DFT results

When Cu₃Si₂ (space group R3̄m, #166) is calculated with TM (remark: doubtful: it includes the strain energy of another functional's geometry), the energy of formation is -0.02 eV/atom. We ran r2SCAN+SOC on ZrTiN₂ (space group R3̄m, #166) and found that its volume is 10.8 Å³/atom. We ran DFT-r2SCAN on PbZrP₂O₈ (space group P3̄m1, #164) (remark: doubtful) and found that its mean electron mass is 1.15 m_e. When TaInO₂ (space group R3̄m, #166) is calculated with DFT-HSE06, the energy of formation is -1.64 eV/atom. When Zr₄GaGeC₂ (space group P6̄m2, #187) is calculated with MS-B86bl, the energy of formation is -0.86 eV/atom. When Cd₅STe₄ (space group I4̄m2, #119) is calculated with PET-OMAD-S (machine-learned potential) (remark: without LO-TO splitting), the top optical phonon is 231 cm-1. We ran DFT-r2SCAN on TlI (space group Fm-3m) (on the lattice of TlAt) (remark: without LO-TO splitting) and found that its top optical phonon is 41 cm-1. In the lab, unstrained TlI (CsCl type, Pm-3m) shows a zone-centre TO phonon of 52 cm⁻¹. We ran OFR2 on η-Hf3N2 (space group R-3m) and found that its calculated band gap is 0.00 eV. We ran DFT-PBEsol on CaZrGa (space group P4/nmm, #129) and found that its density of states within about 0.2 eV of the Fermi level is 0.792 states/eV per atom, its shear modulus (Hill average) is 23.84 GPa, its Young's modulus (Hill average) is 61.88 GPa, its elastic constant C11 is 84.71 GPa, its elastic constant C12 is 22.27 GPa and its elastic constant C13 is 41.86 GPa. When NaZnP (space group P4/nmm) is calculated with PET-OMat-S (machine-learned potential), the mean lattice thermal conductivity at 300 K is 2.389 W/(m K), the lattice thermal conductivity across the c axis at 300 K is 2.674 W/(m K), the lattice thermal conductivity along the c axis at 300 K is 1.819 W/(m K) and the mean lattice thermal conductivity at 300 K with a single isotope of each element is 2.408 W/(m K). When laitakarite (Bi4Se3) (space group R-3m) (-1.5% uniaxial strain along [1-100]) is calculated with r2SCAN+D3(BJ), the volume is 30.6 Å³/atom. Experiment gives unstrained Bi4Se3 (R-3m) a volume of 30.08 Å³/atom (diffraction). When LaInF₆ (space group Fm3̄m, #225) (-1% biaxial strain parallel to (001)) is calculated with DFT-r2SCAN, the lowest optical phonon at the zone centre (negative if imaginary) is -58.05 cm⁻¹, the mean electronic relative permittivity is 1.964, the long-wavelength refractive index (mean over directions) is 1.401 and the birefringence (extraordinary less ordinary index) is 0.000. We ran DFT-HSE06 on MgCd₄Te₅ (space group R3m, #160) and found that its lattice constant a is 4.629 Å, its lattice constant c is 56.62 Å, its density is 5.272 g/cm³, its mean distance to the nearest neighbour is 2.828 Å, its shortest distance from Te to its first shell of neighbours is 2.800 Å and its longest distance from Te to its first shell of neighbours is 2.845 Å. We ran DFT-HSE06 on In3Ga (space group Pm-3m) and found that its density of states within about 0.2 eV of the Fermi level is 0.475 states/eV per atom and its mean Fermi velocity is 12.77 10⁵ m/s. We ran PET-MAD-S 1.6 (machine-learned potential) on PtTe2 (space group P-3m1) (+0.75% shear strain between [1-100] and [11-20]) and found that its lowest optical phonon at the zone centre (negative if imaginary) is 103.2 cm⁻¹. We ran DFT-r2SCAN on In4BPSb4 (space group R3m) and found that its density of states within about 0.2 eV of the Fermi level is 0.116 states/eV per atom.